Calculated properties

Compound; Space group; Case; Theory; Remark; Result; experimental value
SrAl4O7; C2/c; -1% biaxial strain in the (001) plane; PBEsol+D3(BJ); -; calculated smallest direct gap 3.876 eV; SrAl4O7 (C2/c): optical gap = 5.11 eV (powder, doped with 15% Dy3+, combustion synthesis, UV absorption)
Cu2IrMg; No. 123; -; optB88-vdW; -; "density of states within about 0.2 eV of the Fermi level 0.523 states/eV per atom; mean Fermi velocity 5.096 10⁵ m/s"; -
Pt2SnY; No. 225; -; DFT (r2SCAN); -; energy of formation -0.93 eV per atom; -
Pb2SSnTe2; No. 156; under 3 GPa pressure; DFT (PBEsol); doubtful: the gap is so narrow that the bands may be crossed or inverted; calculated band gap 0.13 eV; -
Ti3Mn2Fe; P4/mmm; -3% biaxial strain in the (001) plane; DFT (PBEsol); without LO-TO splitting; top optical phonon 348 cm⁻¹; -
HfSc2Mn3Ge3; Amm2; -; DFT (r2SCAN); -; "density 6.988 g/cm³; mean distance to the nearest neighbour 2.648 Å; lattice constant a 3.833 Å; lattice constant b 11.77 Å; lattice constant c 6.859 Å; mean distance from Sc to its 15 nearest neighbours 3.126 Å"; -
GePTe3; No. 148; -; vdW-DF3-opt2; without LO-TO splitting; top optical phonon 282 cm⁻¹; -
IrNaSe2; No. 160; -; HLE17; -; calculated band gap 1.09 eV; -
K2PdF6 (potassium hexafluoropalladate(IV)); No. 164; -; hybrid DFT (HSE06); -; volume 15.3 Å³ per atom; volume = 14.68 Å³/atom (diffraction)
NbRu3; P63/mmc; on the lattice of WRu3; HISS; -; calculated band gap 0.00 eV; unstrained NbRu3 (phase not stated): band gap = 0 eV (a metal, no gap)
4H-silver; No. 194; +2.4% uniaxial deformation along [11-20]; DFT (r2SCAN); -; volume 17.4 Å³ per atom; unstrained Ag (P63/mmc): volume = 18.04 Å³/atom (diffraction)
AgCCuY2; No. 123; -; hybrid DFT (HSE06); -; density of states within about 0.4 eV of the Fermi level 0.522 states/eV per atom; -
Ag2BeSe3SnTe; No. 1; -; MACE-MPA-0 (machine-learned potential); -; "transverse speed of sound in a polycrystal 1.648 km/s; elastic Debye temperature 185.3 K"; -
F6KNaTi; No. 149; -; hybrid DFT (HSE06); -; calculated band gap 7.30 eV; -
CuHfZr2; No. 123; (001) plane strained biaxially by +1.6%; DFT (PBEsol); -; volume 19.5 Å³ per atom; -
HNbSe2; No. 160; -; rev-vdW-DF2; -; lowest optical phonon at the zone centre (negative if imaginary) 149.9 cm⁻¹; -
AgAu2Cu9; P-3m1; -; DFT (PBEsol); -; bulk modulus 165 GPa; -
ZrRhPdAu; Pmmm; -0.8% uniaxial strain along [010]; DFT (PBEsol); -; lowest optical phonon at the zone centre (negative if imaginary) 120.1 cm⁻¹; -
CdMgO2; No. 166; (0001) plane strained biaxially by +2%; DFT (r2SCAN); -; volume 11.5 Å³ per atom; -
Be2SnGeSb2As2; C2; -; DFT (r2SCAN); -; "density 5.244 g/cm³; mean distance to the nearest neighbour 2.399 Å; lattice constant a 8.119 Å; lattice constant b 11.56 Å; lattice constant c 5.741 Å; β of the conventional cell 134.9 °"; -
MoNW; No. 129; -; r2SCAN+SOC; -; calculated band gap 0.00 eV; -
8H-zinc sulfide; -; (10-10) plane strained biaxially by -2.4%; DFT (r2SCAN); -; calculated smallest direct gap 2.766 eV; unstrained ZnS (8H, P63mc): band gap = 3.83 eV
MgO2Sn; No. 107; (100) plane strained biaxially by +0.5%; HSE06+D3; without LO-TO splitting; top optical phonon 594 cm⁻¹; -
AlCuMgS4Zn; No. 82; -; DFT (r2SCAN); -; mean electron mass 0.24 electron masses; -
Ba3O9SnTi2; No. 164; -; SevenNet-0 (machine-learned potential); -; "elastic constant C44 90.06 GPa; Poisson's ratio (Hill average) 0.248; longitudinal speed of sound in a polycrystal 6.688 km/s; transverse speed of sound in a polycrystal 3.873 km/s; elastic Debye temperature 535.8 K"; -
AuCd-type MoPt; -; (010) plane strained biaxially by -0.8%; DFT (PBEsol); -; "density of states within about 0.2 eV of the Fermi level 0.750 states/eV per atom; mean Fermi velocity 3.628 10⁵ m/s; energy relative to the unstrained cell 3.917 meV/atom; mean in-plane stress, positive in tension -5.178 GPa"; -
C2MoTa3Zn2; No. 156; -; r2SCAN+SOC; -; energy of formation -0.37 eV per atom; -
CoI6Pb2; No. 12; -; MS0; doubtful; mean electron mass 5.91 electron masses; -
SnBr2 (tin(II) bromide); No. 12; +1.5% [100] uniaxial strain, lateral dimensions fixed; rVV10; -; lowest optical phonon at the zone centre (negative if imaginary) 22.45 cm⁻¹; -
S2SeTeZn4; No. 6; +1.6% [100] uniaxial strain, lateral dimensions fixed; DFT (r2SCAN); -; static permittivity 9.6; -
Ag2AuCu2; No. 8; -; PET-OMAD-S (machine-learned potential); -; "transverse speed of sound in a polycrystal 1.653 km/s; elastic Debye temperature 227.3 K"; -
N2V3; No. 167; constrained to the Nb3N2 lattice; HISS+SOC; -; density of states within about 0.2 eV of the Fermi level 0.380 states/eV per atom; -